CsAlS2 (C2/c, no. 15) by GGA-PBEsol → mean electronic dielectric constant ε∞ 3.620, long-wavelength index of refraction (isotropic average) 1.903
MgZn2CdTe4 (Pm, no. 6) by r²SCAN → mean electronic dielectric constant ε∞ 7.003, long-wavelength index of refraction (isotropic average) 2.646
CdZn4S3Se2 (R3m), on the lattice of MgZn4S3Se2 by GGA-PBEsol (remark: doubtful) → mean electronic dielectric constant ε∞ 6.646, long-wavelength index of refraction (isotropic average) 2.578
LaYO2H2 (P-4m2, no. 115), superlattice with a 2 + 2 repeat by DFT-LDA → mean electronic dielectric constant ε∞ 5.047, long-wavelength index of refraction (isotropic average) 2.247, refractive index difference ne − no 0.009
Cs3ScF6 (I4/m, no. 87) by GGA-PBEsol → mean electronic dielectric constant ε∞ 2.374, long-wavelength index of refraction (isotropic average) 1.541, refractive index difference ne − no 0.014
K2TaBiO6 (Fm-3m, no. 225) by GGA-PBEsol (remark: doubtful) → mean electronic dielectric constant ε∞ 5.836, long-wavelength index of refraction (isotropic average) 2.416
BaO (P63mc, no. 186) by DFT-LDA → mean electronic dielectric constant ε∞ 3.951, long-wavelength index of refraction (isotropic average) 1.988, refractive index difference ne − no 0.051; vs measured: BaO (Fm-3m): electronic permittivity = 3.83; BaO (cubic, Fm-3m): refractive index = 1.9841 (single crystal, at 589 nm, 298 K)
K3NaMo2O8 (P-3m1, no. 164) by r²SCAN → mean electronic dielectric constant ε∞ 2.652, long-wavelength index of refraction (isotropic average) 1.629, refractive index difference ne − no 0.031